GGA-PBEsol run on In₃GaN₄ (P3m1), neutral indium monovacancy (site 1 of 3), 32-atom cell (remark: doubtful: the moment doesn't fit the electron count, so bands are partly filled on this k-mesh) finished: net magnetic moment of the simulation cell (spin only) = 2.845 μB, largest local spin magnetic moment μ_spin = 0.456 μB
rSCAN run on CuAu-ordered GaAlAs₂ (P4̄m2), selenium atom occupying an arsenic lattice site, 1 in 16 (remark: doubtful: it includes the strain energy of another functional's geometry) finished: energy of substitution = 0.70 eV
rVV10 run on CdI2-type MgCl₂, selenium atom occupying a chlorine lattice site, under +1% of biaxial strain in the (0001) plane, 1 in 36 finished: net magnetic moment of the simulation cell (spin only) = 1 μB, largest local spin magnetic moment μ_spin = 0.479 μB
r²SCAN run on IrPd₂Ni₅Si₈ (Pm) finished: average DOS within approximately ±0.4 eV of the Fermi level = 0.285 states/eV per atom
r²SCAN run on AlInTeSe, 2D sheet (remark: doubtful) finished: electron affinity (EA) = 3.71 eV
HSE06@PBE run on CaCd2As2 (P-3m1), (11-20) surface, 8.9 Å film finished: theoretical minimum direct band gap = 0.884 eV
GGA-PBE run on Nb₂W₂Mo (C2/m) finished: separation of the closest pair of atoms = 2.761 Å
GFN1-xTB (tight binding) run on Ge₃Si₂C₃ (P3m1), neutral oxygen interstitial defect, 32-atom cell finished: average DOS within approximately ±0.4 eV of the Fermi level = 0.121 states/eV per atom
PET-OMAD-S (machine-learned potential) run on CdMg₂ZnS₃Se (Cm) finished: cell volume per atom = 23.0 Å³ per atom
GGA-PBEsol run on InGa₂AlO₆ (R3), lead atom occupying an indium lattice site, 1 in 4 finished: net magnetic moment of the simulation cell (spin only) = 0.926 μB, largest local spin magnetic moment μ_spin = 0.228 μB
GGA-PBEsol run on Ga₂Al₃P₄As (Cm), neutral phosphorus on the aluminum site (site 2 of 3), 30-atom cell finished: mean radial displacement of the defect's first coordination shell (positive outward) = 0.036 Å, largest displacement of a host atom = 0.096 Å
r²SCAN+D3(BJ)-ATM run on Zr₂IrAuSn₂(112̄0) surface (R3m), 11.3 Å film finished: theoretical band-gap energy = 0.00 eV
GGA-PBE run on CaHF (F-43m), (110) surface, 5.8 Å film finished: slab thickness between the outermost nuclei = 4.039 Å, separation of the closest pair of atoms = 2.246 Å
GGA-PBE run on ScLaBiFeO₆ (R3) (remark: not the ground state; doubtful) finished: average electron effective mass = 2.92 m0
vdW-DF-C09 run on WMoO₆ (Pm) (remark: doubtful) finished: directionally averaged hole effective mass (harmonic mean) = 1.695 m0
GGA-PBE run on C40 TaGe₂ finished: formation energy = -0.23 eV/atom
rSCAN run on β-SbO2 (C2/c), (110) surface, 10.1 Å film (remark: doubtful: it includes the strain energy of another functional's geometry) finished: surface energy σ = 1.49 J m-2
GGA-PBEsol run on NiAuSn₈(0 1 0) surface (C222), 22.8 Å film (remark: doubtful: it includes the strain energy of another functional's geometry) finished: surface energy σ = 0.59 J m-2
PBEsol+D3(BJ) run on In₆TeSSe₄ (Cm), 2D sheet, 2 layers finished: theoretical minimum direct band gap = 1.030 eV
RPBE run on Ga₂AlPSb₂(112̄0) surface (P3m1), 4.2 Å film finished: IP = 5.11 eV
GGA-PBEsol run on HfNiSi (F-43m), (110) surface, 4.0 Å film finished: IP = 3.98 eV
GGA-PBEsol run on TaWGeSi₃(0 1 0) surface (Amm2), 4.6 Å film finished: E_vac − EF = 4.50 eV
GGA-PBE run on anatase-type ZrO2 (I41/amd), (110) surface, 4.2 Å film finished: IP = 5.00 eV
Stillinger-Weber (force field) run on Cd₄SSeTe₂ (Pmm2) finished: Hill shear modulus = 25.26 GPa, Young's modulus (Voigt–Reuss–Hill average) = 64.51 GPa, VRH Poisson's ratio = 0.277, isotropic aggregate VP = 3.803 km s⁻¹, polycrystalline shear wave velocity = 2.113 km s⁻¹, Debye temperature from elastic wave velocities = 225.7 K
GGA-PBE run on Si₂Ge₄As₃P₃, 2D sheet (remark: doubtful) finished: electron affinity (EA) = 3.91 eV
GGA-PBEsol run on anatase (TiO₂) finished: cell volume per atom = 11.3 Å³ per atom [measured: volume 11.17 Å³/atom (diffraction)]
GGA-PBEsol run on rock-salt VC (Fm-3m), (001) surface, 16.6 Å film finished: E_vac − EF = 4.36 eV [measured: VC (Fm-3m): work function 3.85 eV (298 K)]
r²SCAN run on cubic double perovskite Ba₂ZnWO₆, neutral zinc on the tungsten site, 40-atom cell, from the pure elements finished: ΔEf = 11.11 eV
PBEsol+D3(BJ) run on Sb2Te3 (R-3m), sheet, 1 layer finished: electron affinity (EA) = 4.02 eV
PBE+D3(BJ) run on alpha-TiCl₃, neutral hydrogen interstitial defect, 32-atom cell, Ti-rich finished: ΔEf = 0.54 eV
MACE-MPA-0+D3(BJ) (machine-learned potential) run on TiVO₄(0 1 0) surface (Pmn2₁), 11.1 Å film finished: surface energy σ = 0.91 J m-2
GGA-PBEsol run on FeNiCr₂O₈, 2D sheet finished: average DOS within approximately ±0.4 eV of the Fermi level = 0.657 states/eV per atom, DOS spin polarization near EF = 19.11 %, alloy formation energy referenced to the corresponding NiCrO₄ and FeCrO₄ sheets = -7.039 meV/atom